Within HSEsol, AlCr$_4$S$_8$ (F$\bar{4}$3m) (at the lattice parameters of Mo$_4$AlS$_8$) is found to have a calculated band gap of 0.00 eV.

Within HSE, VNF (Cmmm) (remark: not the ground state) is found to have a net moment of 0.33 μB per atom.

MoSe$_2$TaTe$_2$ (P3m1) (+2.4% biaxial (0001) strain at constant perpendicular cell length) was studied in r²SCAN, where its density of states within about 0.2 eV of the Fermi level equals 0.484 states/eV per atom.

Within GGA-PBE, AlAs$_3$In$_2$ (Cc) is found to have a density of 4.872 g/cm³, a mean distance to the nearest neighbour of 2.546 Å, a lattice constant a of 7.376 Å, a lattice constant b of 12.79 Å, a lattice constant c of 7.371 Å and a β of the conventional cell of 109.3 °.

Within SevenNet-l3i5 (machine-learned potential), ordered NaTa$_{0.5}$Nb$_{0.5}$O$_3$ (P4/m) is found to have an elastic constant C44 of 72.40 GPa, a Poisson's ratio (Hill average) of 0.198, a longitudinal speed of sound in a polycrystal of 6.813 km/s, a transverse speed of sound in a polycrystal of 4.179 km/s and an elastic Debye temperature of 593.6 K.

ordered HfSn$_{0.5}$Ge$_{0.5}$O$_4$ (Cmmm) was studied in rev-vdW-DF2, where its mean electron mass equals 0.34 electron masses.

Within PBEsol0, Al3P2As (Imm2) is found to have a calculated smallest direct gap of 2.886 eV.

Within PET-OMat-S (machine-learned potential), L12 Pt3Ga (Pm-3m) is found to have a volume of 15.3 Å³ per atom. Experiment gives Pt3Ga (P4/mbm) a volume of 14.76 Å³/atom (diffraction).

Within PET-MAD-S 1.6 (machine-learned potential), GaAl2SbAs2 (P3m1) is found to have a volume of 25.0 Å³ per atom.

Within GGA-PBEsol, Ga$_2$InO$_6$Sc (P$\bar{3}$m1) is found to have a hole mass (harmonic mean over directions) of 2.190 m_e.

wurtzite SZn (P6$_3$mc) (biaxial ε$_∥$ = -0.8%, (0001) plane) was studied in GGA-PBEsol, where its strain normal to the (0001) plane equals 0.522 %.

A 2D sheet of HfMoS$_6$Sn was studied in GGA-PBE, where its electron affinity equals 5.53 eV.